formula; space group; case; method; remark; result; lab value
ZrSeTe; P3m1, no. 156; freestanding sheet, N = 3 layers; r²SCAN; -; density of states N(E) averaged over approximately E_F ± 0.2 eV 0.185 states/eV per atom; -
ordered Hg0.5Zn0.5S0.75Se0.25; P3m1, no. 156; -; PBE; -; lowest zone-center optical phonon frequency (negative if imaginary) 21.78 cm^-1; -
PtAs2; P-3m1, no. 164; neutral As-on-Pt antisite defect (As_Pt), supercell of 27 atoms; LDA; -; density of states N(E) averaged over approximately E_F ± 0.4 eV 0.444 states/eV per atom; -
α-SnO; P4/nmm, no. 129; neutral O vacancy (V_O), supercell of 32 atoms; PBE+D3(BJ); -; density of states N(E) averaged over approximately E_F ± 0.4 eV 0.056 states/eV per atom; -
GaInO3(10-11) slab; R-3, no. 148; film thickness 8.6 Å; PBE; doubtful: it includes the strain energy of another functional's geometry; specific surface energy 1.40 J m⁻²; -
ordered In0.5Ga0.5Sb; P3m1, no. 156; -; PBEsol; without LO-TO splitting; highest phonon wavenumber at q = 0 (without LO–TO splitting) 207 cm^-1; -
Na3I2Br(11-20) slab; P-6m2, no. 187; film thickness 8.6 Å; r2SCAN+D4; doubtful: it includes the strain energy of another functional's geometry; specific surface energy 0.24 J m⁻²; -
In3P2Sb(100) slab; I-4m2, no. 119; film thickness 4.3 Å; HSE06; -; ionization energy 5.10 eV; -
Mg2AsI(11-20) slab; R3m, no. 160; film thickness 4.4 Å; HSE06@PBE; -; ionization energy 5.71 eV; -
NbB; -; film with its surfaces parallel to the (001) planes, t ≈ 8 Å, outermost Nb atoms replaced with Ta; PBE; -; "average nearest-neighbour interatomic distance 2.075 Å; thickness between the outermost atoms 6.165 Å; shortest interatomic distance between a substituted site and the remainder of the film 2.326 Å"; -
PbBr2; Cmce, no. 64; freestanding sheet, N = 3 layers; HSE06@PBE; -; ionization energy 7.45 eV; -
MgSnN2; R3m, no. 160; -; r2SCAN+rVV10; doubtful: the gap is so narrow that the bands may be crossed or inverted; theoretical direct band gap 0.017 eV; MgSnN2 (alloy, Fm-3m): band gap 2.3 eV
Ga3Te2Se; Cm, no. 8; freestanding sheet, N = 2 layers; PBE+D3(BJ); -; cleaving energy 0.33 J m⁻²; -
Zr2CS MAX phase; -; -; r²SCAN; -; density of states N(E) averaged over approximately E_F ± 0.4 eV 0.222 states/eV per atom; -
SnMoS4; Pmmn, no. 59; freestanding sheet, 1L nanosheet; LDA; -; theoretical band-gap energy 0.00 eV; -
GaN(10-10) slab; -; film thickness 11.0 Å; PET-MAD-S 1.6 (machine-learned potential); -; specific surface energy 1.85 J m⁻²; -
SnSi2Ge3; P1, no. 1; substitutional In on the Sn site (In_Sn) (site 2 of 2), site fraction 1/4; PBEsol; -; substitution energy 0.32 eV; -
PbRuO4; P-421m; (100) surface, 9.5 Å film; MACE-MPA-0 (machine-learned potential); -; specific surface energy 0.32 J m⁻²; -
Ba2ZrNbO6; P4/mmm, no. 123; neutral Ba vacancy (V_Ba), supercell of 30 atoms; r²SCAN; -; density of states N(E) averaged over approximately E_F ± 0.4 eV 0.085 states/eV per atom; -
TiTaNi4; F-43m; -; RPBE; -; "density of states N(E) averaged over approximately E_F ± 0.4 eV 1.269 states/eV per atom; degree of spin polarisation around E_F 11.19 %; largest atomic spin magnetic moment 0.319 Bohr magnetons"; -
ordered In0.5Al0.25Ga0.25Te; P3m1, no. 156; -; rSCAN; -; theoretical band-gap energy 0.82 eV; -
Al3P2As(100) slab; Imm2, no. 44; film thickness 7.8 Å; LDA; -; "average nearest-neighbour interatomic distance 2.341 Å; distance between the top and bottom atomic planes of the slab 6.436 Å; shortest interatomic distance 2.314 Å"; -
ordered W0.5Mo0.5Ge0.5Si1.5; P4mm, no. 99; substitutional Re on the Mo site (Re_Mo), site fraction 1/4; MS2; doubtful: it includes the strain energy of another functional's geometry; substitution energy 0.65 eV; -
ordered Ta0.5Nb0.5Co2; F-43m, no. 216; neutral Co vacancy (V_Co), 24-atom host supercell, chemical potentials taken from the elemental phases; PBEsol; -; formation enthalpy 2.32 eV; -